## Zr₂Mn₂TlAl (space group No. 63)
r2SCAN results
total magnetic moment per atom: 0.00 μB/atom

## Li3Ni3MnO8 (space group C2/m)
r2SCAN results
remark: the magnetic order is undecided
total magnetic moment per atom: 0.00 μB/atom

## LiSrNb2O6F (space group I-4m2)
r2SCAN results
total magnetic moment per atom: 0.00 μB/atom

## Li₂ZnSiSe₄ (space group No. 7)
r2SCAN+rVV10 results
total magnetic moment per atom: 0.00 μB/atom

## BaCo₂As₂ (space group No. 139)
PBEsol results
remark: the magnetic order is undecided
total magnetic moment per atom: 0.13 μB/atom

## CuBeI3 (space group C2221)
r2SCAN+rVV10 results
total magnetic moment per atom: 0.00 μB/atom

## elpasolite-type K2NaGaF6 (space group Fm-3m)
r2SCAN results
total magnetic moment per atom: 0.00 μB/atom

## Pb2TiTeO6 (space group P4mm)
r2SCANh results
total magnetic moment per atom: 0.00 μB/atom

## Sr₃LaCo₃O₉ (space group No. 187)
r2SCAN+U results
total magnetic moment per atom: 0.00 μB/atom

## ScNbCo2 (space group Fm-3m)
r2SCAN results
total magnetic moment per atom: 0.51 μB/atom

## tetragonal TbO(OH)
r2SCAN results
remark: 4f moments left out
total magnetic moment per atom: 0.00 μB/atom

## Fe₃Pt (space group No. 194)
r2SCAN results
total magnetic moment per atom: 2.36 μB/atom
experiment: Fe0.75Pt0.25 (Pm-3m): saturation moment per atom 2.15 μB

## V₃Os₄Si (space group No. 229)
r2SCAN results
total magnetic moment per atom: 0.29 μB/atom

## Mg₄Ag₇Ga₅ (space group No. 215)
PBE results
total magnetic moment per atom: 0.00 μB/atom

## K₂BrCl (space group No. 227)
HSEsol results
total magnetic moment per atom: 0.00 μB/atom

## MnV3O5 (space group P21/m)
r2SCAN+U results
total magnetic moment per atom: 0.00 μB/atom

## Cs₃As₂Cl₉ (space group No. 160)
r2SCAN+rVV10 results
total magnetic moment per atom: 0.00 μB/atom

## BaSrPb (space group No. 62)
r2SCAN+rVV10 results
total magnetic moment per atom: 0.00 μB/atom

## MoAuAl (space group No. 91)
r2SCAN results
total magnetic moment per atom: 0.00 μB/atom

## Fe2Cl5 (space group C2/m)
r2SCAN+rVV10 results
remark: the magnetic order is undecided
total magnetic moment per atom: 0.00 μB/atom

## K₂FeGeTe₄ (space group No. 5)
r2SCAN results
total magnetic moment per atom: 0.50 μB/atom

## Ba₃AlAs₃ (space group No. 64)
r2SCAN+rVV10 results
total magnetic moment per atom: 0.00 μB/atom

## RbNa2CuS2 (space group I4/mmm)
r2SCAN results
total magnetic moment per atom: 0.00 μB/atom

## CsNiTe3 (space group P63/mmc)
r2SCAN+rVV10 results
total magnetic moment per atom: 0.00 μB/atom